Task: estimate the DFT (PBEsol) result for Re2GaC (P-6m2).
Answer: volume per atom 12.2 Å³ per atom

Q: What does MACE-MPA-0 (machine-learned potential) give for Fe3CoPt4 (C2/m, No. 12)?
A: The volume per atom is 14.0 Å³ per atom.

Task: estimate the PET-OMAD-S (machine-learned potential) result for BaCuTeF (P4/nmm).
Answer: volume per atom 22.2 Å³ per atom

Measurements on unstrained SnO2 (P42/mnm) find a volume of 11.91 Å³/atom (diffraction).
Task: estimate the MACE-MPA-0 (machine-learned potential) result for rutile SnO2 (+1.5% (100) biaxial strain).
Answer: volume per atom 12.7 Å³ per atom

Task: estimate the MACE-MPA-0 (machine-learned potential) result for Mn2Ni5Si (Pbam, No. 55).
Answer: volume per atom 11.6 Å³ per atom

Q: What does rigid-ion Morse (force field) give for ordered Ba0.25Ca0.75O (Cmmm, No. 65) (pressurized to 6 GPa)?
A: The volume per atom is 14.4 Å³ per atom.

Task: estimate the DFT (r2SCAN) result for BaHfAsPO8 (Cm, No. 8) (+0.8% (100) biaxial strain).
Answer: volume per atom 15.4 Å³ per atom

In the lab, unstrained MgGeO3 (C2/c) shows a volume of 10.88 Å³/atom (293 K, diffraction).
Q: What does rigid-ion Morse (force field) give for orthopyroxene MgGeO3 (-0.75% (001) biaxial strain)?
A: The volume per atom is 11.9 Å³ per atom.

Task: estimate the DFT (r2SCAN) result for TaNb5C6 (R32, No. 155) (-0.5% (0001) biaxial strain).
Answer: volume per atom 13.0 Å³ per atom

Q: What does DFT (PBEsol) give for Ru2In3Pb (Pmma, No. 51)?
A: The volume per atom is 21.4 Å³ per atom.

Task: estimate the hybrid DFT (HSE06) result for LiCd2AlTe4 (I-42m).
Answer: volume per atom 32.6 Å³ per atom

Q: What does DFT (LDA) give for MnAl (Pm-3m, No. 221) (tetrahedral spin order)?
A: The volume per atom is 12.0 Å³ per atom.

Task: estimate the DFT (LDA) result for ordered Rb0.5Na2.5As (Immm, No. 71).
Answer: volume per atom 29.6 Å³ per atom

Task: estimate the HISS result for MgNb2C (R3m, No. 160).
Answer: volume per atom 15.7 Å³ per atom

Q: What does DFT (r2SCAN) give for chalcopyrite-type CuPN2 (uniaxial [001] strain of -0.8%)?
A: The volume per atom is 9.5 Å³ per atom.

Task: estimate the DFT (r2SCAN) result for Y3Sb2Se (Immm).
Answer: volume per atom 28.0 Å³ per atom

Task: estimate the DFT (PBEsol) result for ScAgSn2Se4 (P-1, No. 2) (P-1-type ordering).
Answer: volume per atom 23.7 Å³ per atom

Task: estimate the DFT (r2SCAN) result for TiNbMo2O6 (R3) (at 2.5 GPa).
Answer: volume per atom 11.0 Å³ per atom

Task: estimate the DFT (r2SCAN) result for Sr3Pd3Ga2Sn (Ima2, No. 46).
Answer: volume per atom 23.0 Å³ per atom

Task: estimate the PET-OMat-S (machine-learned potential) result for Mg4La2AuAg (Amm2, No. 38) (ordering with Amm2 symmetry, 44% of pairs unlike).
Answer: volume per atom 25.1 Å³ per atom

Q: What does DFT (PBEsol) give for NiCu2Sn4 (R-3m, No. 166) (-3% (0001) biaxial strain)?
A: The volume per atom is 18.6 Å³ per atom.

Q: What does PET-OMat-S (machine-learned potential) give for Zr4Pt7Ge6 (Im-3m, No. 229) (pressurized to 2.5 GPa)?
A: The volume per atom is 17.0 Å³ per atom.

Measurements on CsPbI2Br (P21/m) find a volume of 48.16 Å³/atom (295 K, diffraction).
Task: estimate the PET-MAD-S 1.6 (machine-learned potential) result for CsPbI2Br (Pmmm, No. 47).
Answer: volume per atom 45.6 Å³ per atom

Q: What does PET-MAD-S 1.6 (machine-learned potential) give for TlAuCdS2 (P2/c, No. 13)?
A: The volume per atom is 25.9 Å³ per atom.